Computed values

- AgAlS2 (silver thioaluminate) in P3m1, No. 156: PBE0 theoretical electronic band gap 3.44 eV; vs measured: AgAlS2 (chalcopyrite, I-42d): band gap 3.13 eV
- Mn6GaSn in P-6m2: GGA-PBE (remark: not the ground state) theoretical electronic band gap 0.00 eV
- ilmenite-type magnesium metastannate: GW (G₀W₀@PBE) theoretical electronic band gap 4.26 eV; vs measured: MgSnO3 (phase not stated): optical gap 3.38 eV (film, direct allowed, spray-deposited from 1:1 Mg:Sn solution, annealed at 500 C, Tauc plot)
- tetragonal BaTiO3 in P4mm, +1% biaxial strain in the (100) plane, other dimensions held: GW (G₀W₀@PBE) theoretical electronic band gap 3.34 eV; vs measured: unstrained BaTiO3 (perovskite, P4mm): band gap 3.3 eV (approximate)
- SbBiSeTe2, atomically thin sheet: HSE theoretical electronic band gap 1.16 eV
- Al2B4N5Sb in P3m1: PBE+D3(BJ) theoretical electronic band gap 0.00 eV
- MgGeN2 (magnesium germanium nitride) in R3m, No. 160: HSE theoretical electronic band gap 1.36 eV; vs measured: MgGeN2 (Pna21): band gap 4.28 eV (film, optical transmittance)
- ordered W0.5Mo0.5SSe in Pm, No. 6, uniaxial strain ∥ [100]: +1.5%: PBE0 theoretical electronic band gap 1.98 eV; vs measured: W0.5Mo0.5SSe (alloy, P63/mmc): optical gap 1.74 eV (nanostructure, UV-Vis absorbance)
- Ge2Y2Te5 in P-3m1, No. 164, uniaxial strain ∥ [1-100]: -1%: PBE0@PBE theoretical electronic band gap 1.87 eV
- SnSi5C6 in P3m1, No. 156: GFN1-xTB (tight binding) theoretical electronic band gap 1.84 eV
- KLuS2 in R-3m: GGA-PBEsol theoretical electronic band gap 2.23 eV; vs measured: optical gap 4.03 eV (at room temperature, by photoluminescence excitation, on Eu-doped single-crystalline platelets)
- CsPbBrCl2 in P4/mmm, No. 123, uniaxial strain ∥ [001]: +2.25%: GW (G₀W₀@PBE) theoretical electronic band gap 2.70 eV; vs measured: unstrained CsPbBrCl2 (alloy, Pnma): band gap 2.88 eV
- Bi2S3 (bismuth sulphide), atomically thin sheet, strained -2% along both in-plane axes: HSE theoretical electronic band gap 2.28 eV
- FeNiCdZn in Pmm2, No. 25: GGA-PBE theoretical electronic band gap 0.00 eV
- Ba2SnTiO6 in Amm2: GW (G₀W₀@PBE) theoretical electronic band gap 3.76 eV
- Ga2BP3 in Imm2, No. 44, +1.5% equibiaxial strain in (001): HSE06@PBE theoretical electronic band gap 1.45 eV